First-principles data

With DFT (PBEsol), we obtain for NaCl-type BaTe a VRH shear modulus G of 18.00 GPa, a Hill-averaged Young's modulus of 45.49 GPa, a c11 of 78.56 GPa, a c12 of 8.76 GPa and a c44 of 11.17 GPa.

With DFT-LDA, we obtain for FeNbSb half-Heusler (at 12 gigapascals) a cell volume per atom of 15.8 Å3/atom.

With r2SCAN meta-GGA, we obtain for L21 AlCu2Zr a unit-cell edge length a of 6.204 Å, a density ρ of 6.825 g/cm^3 and an average nearest-neighbour interatomic distance of 2.686 Å. As measured, it has a = 6.215 Å (Cu2MnAl type).

Calculations on AlB2-type TaB2 (P6/mmm) (at 3 gigapascals) with DFT (PBE) yield a cell volume per atom of 9.1 Å3/atom. Measurements on TaB2 (P6/mmm) at ambient pressure find a volume of 8.81 Å³/atom (diffraction).

With DFT (PBEsol), we obtain for Mg2BaSb2 (P-3m1) (at 3 gigapascals) a lowest zone-center optical phonon frequency (negative if imaginary) of 75.21 1/cm, a lattice thermal conductivity at 300 K, averaged over x, y and z of 8.639 W m⁻¹ K⁻¹, a κL perpendicular to c at 300 K of 8.687 W m⁻¹ K⁻¹, a lattice contribution to the c-axis thermal conductivity at 300 K of 8.543 W m⁻¹ K⁻¹ and an orientation-averaged phonon thermal conductivity at 300 K for isotopically pure material of 8.819 W m⁻¹ K⁻¹.

Calculations on rock-salt NaCl (Fm-3m) with PET-OMAD-S (machine-learned potential) yield a K0 of 25 GPa. When NaCl (Fm-3m) is measured, the bulk modulus is 25.1 GPa.

With DFT-LDA, we obtain for rock-salt HfC (+1% equibiaxial strain in (001)) a bulk resistivity × MFP, c direction of 29.14 10⁻¹⁶ Ω m².

Calculations on wurtzite GaN (P63mc) (at 12 gigapascals) with DFT (PBEsol) (remark: without LO-TO splitting) yield an ω_max(Γ) of 729 1/cm. Measurements on GaN (P63mc) at ambient pressure find a highest zone-centre phonon of 692 cm⁻¹ (300 K, inelastic x-ray scattering).

With DFT (PBEsol), we obtain for wurtzite InN (P63mc) (at 10 GPa) a cell volume per atom of 14.4 Å3/atom. In the lab, InN (P63mc) at ambient pressure shows a volume of 15.39 Å³/atom (diffraction).

With PET-OMAD-S (machine-learned potential), we obtain for Ti3AlC (Pm-3m) an enthalpy of formation of -0.64 eV per atom.

With DFT (PBEsol), we obtain for CaSi2Ge2 (P-3m1) (using the CaAl2Ge2 cell parameters) a bulk resistivity × MFP, c direction of 17.34 10⁻¹⁶ Ω m².

With DFT (PBEsol), we obtain for InScLaN3 (I4mm) a density ρ of 6.649 g/cm^3, an average nearest-neighbour interatomic distance of 2.208 Å, a unit-cell edge length a of 3.335 Å, a c-axis length of 15.30 Å and an average distance from the La site to its 6 nearest neighbors of 2.490 Å.

With PBE+D3(BJ), we obtain for InLi (Pm-3m) (remark: doubtful) a mean Fermi speed of 12.42 10⁵ m/s.

Calculations on rhombohedral GeTe (-3% equibiaxial strain in (0001)) with DFT (PBEsol) yield a VRH shear modulus G of 33.72 GPa, a Hill-averaged Young's modulus of 81.05 GPa, a c11 of 102.8 GPa, a c12 of 14.25 GPa, a c13 of 31.54 GPa and a c33 of 55.91 GPa. When unstrained GeTe (R3m) is measured, the shear modulus is 23.4 GPa (ultrasonic pulse-echo time of flight). When unstrained GeTe (rhombohedral, R3m) is measured, the Young's modulus is 58.5 GPa (ceramic, 300 K, derived from ultrasonic sound velocities).

With DFT (PBE), we obtain for rhombohedral Al4C3 (-0.5% equibiaxial strain in (0001)) a computed electronic band gap of 1.31 eV. In experiments on unstrained Al4C3 (R-3m), the band gap is 2.3 eV (single crystal, optical absorption).

Calculations on LiH (Fm-3m) with DFT (PBEsol) yield a computed Eg (direct) of 2.724 eV.

Calculations on Pb2ZnSTe2 (P-3m1) with DFT (PBEsol) yield a cell volume per atom of 27.0 Å3/atom.

With GW (G₀W₀@PBE), we obtain for AlBNP (P3m1) (+1% uniaxial strain along [11-20]) a computed electronic band gap of 2.11 eV.

Calculations on W2TaTi (P4/mmm) with DFT (PBEsol) yield a lowest zone-center optical phonon frequency (negative if imaginary) of 116.3 1/cm.

Calculations on HfSiC2 (P-4m2) (uniaxially strained by -1% along [100]) with DFT (PBEsol) (remark: without LO-TO splitting) yield an ω_max(Γ) of 752 1/cm.

With PBE+D3(BJ), we obtain for ordered Zn0.5Hg0.5Se (P3m1) a c44 of 15.00 GPa, a polycrystalline Poisson's ratio ν (Hill average) of 0.356, a longitudinal sound velocity vl (polycrystalline) of 3.361 km/s, a speed of sound (shear waves, polycrystal) of 1.588 km/s and a Debye temperature ΘD from the average sound velocity of 179.2 K.

With DFT-LDA, we obtain for Zn2MgO3 (I4/mmm) (uniaxially strained by -1.5% along [001]) an electron effective mass of 0.25 m0.

Calculations on NaCl-type LiBr with PBE0@PBE yield a computed electronic band gap of 7.06 eV. Experimentally, it has a band gap of 7.6 eV (NaCl structure).

With PET-OMAD-S (machine-learned potential), we obtain for TiSiC2 (P-4m2) a VRH shear modulus G of 70.13 GPa, a Hill-averaged Young's modulus of 186.8 GPa, a c11 of 350.3 GPa, a c12 of 62.83 GPa, a c13 of 139.0 GPa and a c33 of 281.4 GPa.

Calculations on TiSe (P-6m2) with r²SCAN+rVV10 yield a computed electronic band gap of 0.00 eV.

With DFT (PBEsol), we obtain for chalcopyrite GaAgS2 (remark: doubtful) a density ρ of 4.796 g/cm^3, a c-axis length of 10.49 Å and an average distance from the Ga site to its 4 nearest neighbors of 2.287 Å. In the lab, it shows a density of 4.7 g/cm³ (chalcopyrite, 298 K) and a = 5.75, c = 10.29 Å (chalcopyrite, 298 K).

With DFT (PBEsol), we obtain for InAl3P4 (I-42m) (remark: doubtful) an electron effective mass of 0.36 m0.

Calculations on MoTi (Pm-3m) with MACE-MPA-0 (machine-learned potential) yield a longitudinal sound velocity vl (polycrystalline) of 4.347 km/s, a speed of sound (shear waves, polycrystal) of 1.230 km/s and a Debye temperature ΘD from the average sound velocity of 166.2 K.

With r2SCAN meta-GGA, we obtain for LaB6 (Pm-3m) (at 5 gigapascals) a bulk resistivity at room temperature of 6.3 μΩ cm. Experimentally, LaB6 (CaB6 type, Pm-3m) at ambient pressure has a resistivity of 15 μΩ cm.

With DFT (PBEsol), we obtain for L11 CuPt (R-3m) (+4.5% [0001] uniaxial strain, lateral dimensions fixed) a lowest zone-center optical phonon frequency (negative if imaginary) of 94.67 1/cm, a phonon resistivity ρph perpendicular to c at T = 300 K of 3.414 μΩ cm, a phonon contribution to the c-axis resistivity at 300 K of 5.130 μΩ cm, a dimensionless electron–phonon coupling λel-ph of 0.169 and an electron mean free path λ (300 K) of 22.92 nm.

Calculations on B1 LaP with DFT (PBEsol) yield a cell volume per atom of 26.7 Å3/atom. In experiments on LaP (Fm-3m), the volume is 27.18 Å³/atom (diffraction).

With DFT (PBEsol), we obtain for L12-ordered CuAu3 a dimensionless electron–phonon coupling λel-ph of 0.185 and an electron mean free path λ (300 K) of 26.98 nm.